1. Fe2CdO4 (Imma): PBEsol V/N 11 A^3/atom
2. hexagonal Cr2N: r2SCAN+rVV10 V/N 9 A^3/atom; vs measured: volume 9.97 Å³/atom (diffraction)
3. ZnFe3La2Sb4 (P-4m2): MACE-MPA-0 (machine-learned potential) V/N 21 A^3/atom
4. NiSeO4 (Cmcm): HISS (remark: not the ground state) V/N 12 A^3/atom; vs measured: volume 11.58 Å³/atom (diffraction)
5. Hf3GeO (Cmcm): r2SCAN V/N 16 A^3/atom
6. C40 CrSi2 (P6222), +0.5% uniaxial strain along [0001]: r2SCAN V/N 12 A^3/atom; vs measured: unstrained CrSi2 (P6422): volume 12.02 Å³/atom (diffraction)
7. Ga2CoHf (Cmcm), +2% (100) biaxial strain: r2SCAN V/N 15 A^3/atom; vs measured: unstrained Ga2CoHf (I4mm): volume 15.17 Å³/atom (diffraction)
8. HfBaN2O8 (P-3): PBEsol V/N 12 A^3/atom
9. Fe2Co5 (R-3m): r2SCAN V/N 11 A^3/atom
10. C8H5NiS5 (P2_1): rVV10 V/N 14 A^3/atom; vs measured: volume 14.36 Å³/atom (293 K, diffraction)
11. Al2Pd5Y (I4/mmm): PET-OMat-S (machine-learned potential) V/N 16 A^3/atom
12. thortveitite (Sc2Si2O7) (C2/m), at a pressure of 5 GPa: rigid-ion Morse (force field) V/N 11 A^3/atom; vs measured: Sc2Si2O7 (C2/m) at ambient pressure: volume 11.47 Å³/atom (diffraction)
13. ZrHf3O8 (I-42m), -2% (001) biaxial strain: r2SCAN V/N 11 A^3/atom
14. Mg2CaGe2 (I4/mmm): PET-OMat-S (machine-learned potential) V/N 23 A^3/atom
15. TiNiCu2 (P21/m), +0.5% biaxial strain in the (001) plane: PBEsol V/N 12 A^3/atom
16. C22H8NiO6S12 (P2_1/c), at a pressure of 1.5 GPa: r2SCAN+D3(BJ) V/N 13 A^3/atom; vs measured: C22H8NiO6S12 (P21/c) at ambient pressure: volume 14.38 Å³/atom (290 K, diffraction)
17. LaCoGe3 (I4mm): LDA V/N 18 A^3/atom; vs measured: volume 18.67 Å³/atom (diffraction)
18. AgZrSc4 (P4/mmm), +1.6% (001) biaxial strain: HSE06 V/N 24 A^3/atom
19. BaAl2GeO6 (R-3): PBEsol V/N 13 A^3/atom
20. GaFeCr2N (P4/mmm): PET-OMat-S (machine-learned potential) V/N 11 A^3/atom
21. CdI2-type VTe2, spin polarisation off: LDA V/N 23 A^3/atom; vs measured: VTe2 (C2/m): volume 24.47 Å³/atom (diffraction)
22. Cu5AgNi (R3m), -1% (0001) biaxial strain: EAM (force field) V/N 13 A^3/atom
23. A15 V3Ge (Pm-3n): PET-OMAD-S (machine-learned potential) V/N 13 A^3/atom; vs measured: volume 13.55 Å³/atom (diffraction)
24. SnNb2O6 (C2/c), -1.2% uniaxial strain along [100]: PET-MAD-S 1.6 (machine-learned potential) V/N 13 A^3/atom; vs measured: unstrained SnNb2O6 (C2/c): volume 12.87 Å³/atom (diffraction)
25. TaNaO2 (P6_3/mmc): r2SCAN V/N 11 A^3/atom
26. BaCaLi2Bi4 (Imma): r2SCAN V/N 31 A^3/atom
27. SnCr2MnO6 (R3): r2SCAN V/N 11 A^3/atom
28. In3Ba (Pm-3m): LDA V/N 28 A^3/atom
29. CTe2 (P4_2/mnm): rVV10 V/N 35 A^3/atom
30. HgMg4SeTe4 (Cm), at 4.5 GPa: r2SCAN V/N 30 A^3/atom
31. GaPt2Zr (P4_2/mmc): HSE06 V/N 17 A^3/atom
32. Ni5Pt2Co (I4/mmm), under uniaxial strain of -0.75% in the [001] direction: EAM (force field) V/N 12 A^3/atom